formula & symmetry & system & functional & remark & result & experiment \\
\hline
Mg$_{2}$GeSiN$_{4}$ & I$\bar{4}$2m & - & DFT-r2SCAN & - & formation energy from the elements -0.93 eV per atom & - \\
Cr$_{2}$B$_{3}$ & Cmcm & - & DFT (LDA) & - & formation energy from the elements -0.49 eV per atom & - \\
double perovskite strontium copper tellurate & - & - & DFT-HSE06 & with a line 83% as strong at 375 cm⁻¹ & HSE06 frequency of the most intense IR mode 668 cm-1 & - \\
V$_{2}$Si$_{2}$O$_{7}$ & P$\bar{1}$ & - & a symmetry test for piezoelectricity & - & max. harvester FoM e$_{31}$,f²/ε 0.0 GPa; d$_{h}$ 0.0 pC/N; largest shear component of the piezoelectric tensor d$_{ij}$ 0.0 pC/N; k²_max (thickness-shear mode) 0.0 % & - \\
Ag$_{2}$BeSiTe$_{4}$ & I$\bar{4}$ & - & r²SCANh & without LO-TO splitting & ω$_{max}$(Γ) 432 cm-1 & - \\
RbAs & P2$_{1}$2$_{1}$2$_{1}$ & - & strained cells' stresses (r²SCAN) & - & P-wave modulus M as provided to AMSET 27 GPa & - \\
HgIn$_{4}$Te$_{3}$ & C2/m & - & DFT-r2SCAN & - & net spin moment 0.00 μB per atom & - \\
ThRu$_{2}$Ge$_{2}$ & I4/mmm & (116) surface & r²SCAN+rVV10 & - & surface formation energy 1.83 J m⁻² & - \\
MgGa$_{5}$O$_{8}$ & F$\bar{4}$3m & - & Meep, on r²SCAN & - & WGP ER (λ = 248 nm) 0.6 dB; 248 nm transmittance as a wire-grid polarizer 97 % & - \\
Ag$_{2}$CdZn$_{3}$Ga$_{2}$S$_{8}$ & P$\bar{4}$ & (102) surface & r²SCAN+rVV10 & - & surface formation energy 0.64 J m⁻² & - \\
YSbTe & Pnma & (102) surface & r²SCAN+rVV10 & may be polar & surface formation energy 0.75 J m⁻² & - \\
BiPt2Te3 & P3m1 & - & r²SCAN+rVV10 & - & elastic shear modulus 32 GPa; Young's modulus E 81 GPa & - \\
Sr$_{4}$BiNTe & P4/nmm & - & r²SCAN+rVV10 & - & net spin moment 0.00 μB per atom & - \\
Zr$_{2}$Zn & I4/mmm & (213) surface & r²SCAN+rVV10 & - & WF 3.85 eV & - \\
SrCuSeF & P4/nmm & - & DFT-HSE06 & - & calculated bandgap energy 2.49 eV & SrCuSeF (P4/nmm): optical gap = 2.8 eV (at an unstated temperature, by optical transmission, on a film) \\
Ca$_{3}$Ga$_{3}$N$_{5}$ & P$\bar{1}$ & - & DFT-r2SCAN & - & density 4.37 g/cm^3; E$_{hull}$ (compound itself excluded from the hull) 37 meV/atom; E$_{coh}$ 4.35 eV per atom & - \\